paralstonite BaCa(CO3)2 was studied in an estimate of Ce³⁺'s light (r2SCAN+U ΔSCF and a learned potential's force constants), where its estimated Stokes shift of Ce³⁺ equals 0.32 eV and its estimated width of each of Ce³⁺'s two emission bands at 300 K equals 229 meV.
GdB2O4F (P21/c) was studied in an estimate of Ce³⁺'s light (r2SCAN+U ΔSCF and a learned potential's force constants), where its estimated Stokes shift of Ce³⁺ equals 0.33 eV and its estimated width of each of Ce³⁺'s two emission bands at 300 K equals 234 meV.
monoclinic Sr2P2Se6 (P21/c, #14) was studied in an estimate of Ce³⁺'s light (PBEsol ΔSCF and a learned potential's force constants), where its estimated Stokes shift of Ce³⁺ equals 0.54 eV and its estimated width of each of Ce³⁺'s two emission bands at 300 K equals 281 meV.
δ-Gd2Si2O7 (Pnma, #62) was studied in an estimate of Ce³⁺'s light (r2SCAN+U ΔSCF and a learned potential's force constants), where its estimated Stokes shift of Ce³⁺ equals 0.34 eV and its estimated width of each of Ce³⁺'s two emission bands at 300 K equals 239 meV.
hexagonal Gd3CdAlS7 (P63, #173) was studied in an estimate of Ce³⁺'s light (r2SCAN+U ΔSCF and a learned potential's force constants), where its estimated Stokes shift of Ce³⁺ equals 0.21 eV and its estimated width of each of Ce³⁺'s two emission bands at 300 K equals 179 meV.
Cs2NaGdI6 (Fm-3m) was studied in an estimate of Ce³⁺'s light (r2SCAN+U ΔSCF and a learned potential's force constants), where its estimated Stokes shift of Ce³⁺ equals 0.08 eV and its estimated width of each of Ce³⁺'s two emission bands at 300 K equals 111 meV.
Within an estimate of Ce³⁺'s light (r2SCAN+U ΔSCF and a learned potential's force constants), hexagonal LaMgAl11O19 (P63mc, #186) is found to have an estimated Stokes shift of Ce³⁺ of 0.48 eV and an estimated width of each of Ce³⁺'s two emission bands at 300 K of 282 meV.
Within an estimate of Ce³⁺'s light (r2SCAN+U ΔSCF and a learned potential's force constants), orthorhombic BaSiN2 (Cmce, #64) is found to have an estimated Stokes shift of Ce³⁺ of 0.27 eV and an estimated width of each of Ce³⁺'s two emission bands at 300 K of 207 meV.
Sr3Ga3Ge2SbO14 (P321) was studied in an estimate of Ce³⁺'s light (r2SCAN+U ΔSCF and a learned potential's force constants), where its estimated Stokes shift of Ce³⁺ equals 0.45 eV and its estimated width of each of Ce³⁺'s two emission bands at 300 K equals 273 meV.
Within an estimate of Ce³⁺'s light (r2SCAN+U ΔSCF and a learned potential's force constants), orthorhombic Ca2HfO4 (Pbam, #55) is found to have an estimated Stokes shift of Ce³⁺ of 0.31 eV and an estimated width of each of Ce³⁺'s two emission bands at 300 K of 239 meV.
triclinic Lu4Hf3O12 (P-1, #2) was studied in an estimate of Ce³⁺'s light (r2SCAN+U ΔSCF and a learned potential's force constants), where its estimated Stokes shift of Ce³⁺ equals 0.29 eV and its estimated width of each of Ce³⁺'s two emission bands at 300 K equals 235 meV.
Na3GdI3Br3 (R3) was studied in an estimate of Ce³⁺'s light (r2SCAN+U ΔSCF and a learned potential's force constants), where its estimated Stokes shift of Ce³⁺ equals 0.09 eV and its estimated width of each of Ce³⁺'s two emission bands at 300 K equals 113 meV.
rhombohedral RbLuO2 (R-3m, #166) was studied in an estimate of Ce³⁺'s light (PBEsol ΔSCF and a learned potential's force constants), where its estimated Stokes shift of Ce³⁺ equals 0.25 eV and its estimated width of each of Ce³⁺'s two emission bands at 300 K equals 218 meV.
orthorhombic Ba5Sc6O14 (Cmc21, #36) was studied in an estimate of Ce³⁺'s light (r2SCAN+U ΔSCF and a learned potential's force constants), where its estimated Stokes shift of Ce³⁺ equals 0.77 eV and its estimated width of each of Ce³⁺'s two emission bands at 300 K equals 346 meV.
Within an estimate of Ce³⁺'s light (PBEsol ΔSCF and a learned potential's force constants), monazite LaPO4 is found to have an estimated Stokes shift of Ce³⁺ of 0.80 eV and an estimated width of each of Ce³⁺'s two emission bands at 300 K of 349 meV.
rhombohedral Ba4HfO6 (R-3c, #167) (site: Ba1) was studied in an estimate of Ce³⁺'s light (r2SCAN+U ΔSCF and a learned potential's force constants), where its estimated Stokes shift of Ce³⁺ equals 0.35 eV and its estimated width of each of Ce³⁺'s two emission bands at 300 K equals 242 meV.